First-principles data

GGA-PBEsol predicts that orthorhombic NaO$_2$Cl in Cmcm has a transverse sound velocity v$_t$ of the polycrystalline aggregate of 1.955 km s⁻¹ and a Debye characteristic temperature from elastic data of 264.7 K.
HSE predicts that cubic SnO$_2$ (tin oxide) in Fd$\bar{3}$m has a mean atomic volume of 14.8 A^3/atom. In experiments on SnO2 (P42/mnm), the volume is 11.92 Å³/atom (diffraction).
GGA-PBEsol predicts that monoclinic Fe-Pd-Ni compound Fe$_2$Pd$_3$Ni$_3$ in Pm has a mean atomic volume of 12.3 A^3/atom.
r²SCAN gives SrZnF4 in Cmcm a m$_e$* of 0.53 m₀.
PET-MAD-S 1.6 (machine-learned potential) predicts that cubic Y-Ga compound YGa$_3$ in Pm$\bar{3}$m ((001) in-plane biaxial strain of -3%, no out-of-plane cell relaxation) (remark: without LO-TO splitting) has a highest phonon wavenumber at q = 0 (without LO–TO splitting) of 220 cm^-1.
r²SCAN+D3(BJ) gives Na2BePbP2 in P3m1 a mean atomic volume of 21.3 A^3/atom.
SCAN0 predicts that rhombohedral HgCd$_2$S$_2$Se in R3m has a theoretical energy gap of 1.70 eV.
LDA gives cubic Cd$_3$PbS$_4$ (cadmium lead sulfide) in Pm$\bar{3}$m a Poisson's ratio (Voigt–Reuss–Hill average) of 0.298, a polycrystalline longitudinal sound velocity of 4.426 km s⁻¹, a transverse sound velocity v$_t$ of the polycrystalline aggregate of 2.372 km s⁻¹ and a Debye characteristic temperature from elastic data of 287.0 K.
SCAN+rVV10 gives rhombohedral RuPdSi$_4$ (ruthenium palladium silicide) in R$\bar{3}$m a ΔH$_f$ of -0.31 eV atom⁻¹.
PET-MAD-S 1.6 (machine-learned potential) gives Pb2I3Br in P-3m1 a ΔH$_f$ of -0.74 eV atom⁻¹.
HSE predicts that monoclinic Ca$_2$MnSbO$_6$ in C2/m (remark: not the ground state) has a mean atomic volume of 11.8 A^3/atom.
GGA-PBEsol gives VTaGe in I4/mmm a frequency of the lowest Γ-point optical mode (negative values denote imaginary frequencies) of 101.4 cm^-1.
SG4 predicts that orthorhombic YO$_3$ (yttrium oxide) in Cmcm has a mean atomic volume of 11.2 A^3/atom.
GGA-PBEsol predicts that rhombohedral Mg$_4$ZnS$_5$ (magnesium zinc sulfide) in R3m has a theoretical energy gap of 2.62 eV.
PBEsol+D3 gives cubic Cu$_2$O (copper oxide) in Pn$\bar{3}$m (under +4.5% shear between [110] and [001]) a m$_e$* of 0.93 m₀. Experimentally, unstrained Cu2O (Pn-3m) has an electron mass of 0.96 m_e.
r²SCAN+rVV10+SOC gives tetragonal SrAu$_3$Ge (strontium gold germanide) in P4/nmm (remark: doubtful: it includes the strain energy of another functional's geometry) a ΔH$_f$ of -0.53 eV atom⁻¹.
r²SCAN gives CoPtNi2Ag4 in I4mm a ΔH$_f$ of 0.27 eV atom⁻¹.
GGA-PBEsol gives BaAu2 in P6/mmm an elastic stiffness constant C$_{13}$ of 34.66 GPa, an elastic stiffness constant C$_{33}$ of 50.27 GPa, an elastic stiffness constant C$_{44}$ of 21.47 GPa, a Poisson's ratio (Voigt–Reuss–Hill average) of 0.348, a polycrystalline longitudinal sound velocity of 2.678 km s⁻¹ and a transverse sound velocity v$_t$ of the polycrystalline aggregate of 1.291 km s⁻¹.
GGA-PBEsol gives tetragonal SrAl$_2$S$_4$ (strontium aluminum sulfide) in I422 (remark: doubtful) a directionally averaged hole effective mass (harmonic mean) of 1.334 m₀.
r²SCAN gives tetragonal Y$_4$ScSb$_5$ (yttrium scandium antimonide) in I4/m a DOS near E$_F$ (about ±0.2 eV) of 0.122 states/eV per atom.
PET-OMAD-S (machine-learned potential) gives hexagonal Nb$_2$SiC in P6$_3$/mmc a Voigt–Reuss–Hill shear modulus of 104.5 GPa, an isotropic Young's modulus in the Voigt–Reuss–Hill (VRH) scheme of 266.6 GPa, an elastic stiffness constant C$_{11}$ of 286.6 GPa, an elastic stiffness constant C$_{12}$ of 126.2 GPa, an elastic stiffness constant C$_{13}$ of 163.9 GPa and an elastic stiffness constant C$_{33}$ of 310.9 GPa.
M06-SX gives monoclinic Ag$_2$InAsS$_4$ in C2 (remark: doubtful: the cells may differ in a second way, such as a distortion that only some of them made, so their differences needn't come from the stated change) a theoretical energy gap of 1.96 eV.
GGA-PBEsol gives hexagonal Y-Pt-Au-In compound Y$_3$Pt$_2$AuIn$_3$ in P$\bar{6}$2m a mean atomic volume of 21.4 A^3/atom.
r²SCAN gives monoclinic SnSi$_3$C$_2$Ge$_2$ in Cm (at a pressure of 1.5 GPa) a unit cell dimension a of 11.25 angstrom, a unit-cell edge length b of 3.159 angstrom, a cell parameter along the c axis of 7.200 angstrom, a theoretical density of 4.882 g/cm^3, an average nearest-neighbor distance ⟨d$_{NN}$⟩ of 2.069 angstrom and a shortest Ge–X distance (X in the first shell) of 2.341 angstrom.
GGA-PBEsol predicts that rhombohedral Co-Pd-Ni compound Co$_5$PdNi$_2$ in R3m (at a pressure of 15 GPa) has a theoretical energy gap of 0.00 eV.
HSE predicts that tetragonal K$_2$BaTa$_2$O$_7$ (potassium barium tantalum oxide) in I4/mmm has a theoretical density of 6.473 g/cm^3, an average nearest-neighbor distance ⟨d$_{NN}$⟩ of 2.157 angstrom, a unit cell dimension a of 4.007 angstrom, a cell parameter along the c axis of 22.03 angstrom and a Ba-site bond length averaged over the 12 nearest neighbours of 2.833 angstrom.
mTASK predicts that zincblende CdS (under uniaxial strain of +3% in the [110] direction, other dimensions fixed) has a m$_e$* of 0.22 m₀. In experiments on unstrained CdS (P63mc), the electron mass is 0.21 m_e (average weighted mass).
sX-LDA predicts that rocksalt ZnO in Fm$\bar{3}$m has a theoretical energy gap of 3.01 eV. In the lab, ZnO (phase not stated) shows a band gap of 3.2 eV (probably optical gap).
vdW-DF2 predicts that rhombohedral AuNi$_2$IO$_6$ in R3 (in the AgNi$_2$IO$_6$ lattice) has a DOS near E$_F$ (about ±0.2 eV) of 0.617 states/eV per atom and a spin polarization around the Fermi energy of -45.13 %.
mBEEF predicts that orthorhombic BeAsP in Pna2$_1$ has a theoretical energy gap of 1.74 eV.
GGA-PBEsol predicts that orthorhombic Li$_5$NBr$_2$ in Immm (-1.5% equibiaxial strain in (001)) has a strain energy E$_s$ of 2.099 meV per atom and a mean biaxial stress (tension positive) of -1.187 GPa.
r²SCAN+rVV10 gives trigonal Mo$_2$SSe$_2$Te in P3m1 (+1% equibiaxial strain in (0001)) a perpendicular strain ε$_⊥$ along the (0001) normal of -0.469 %.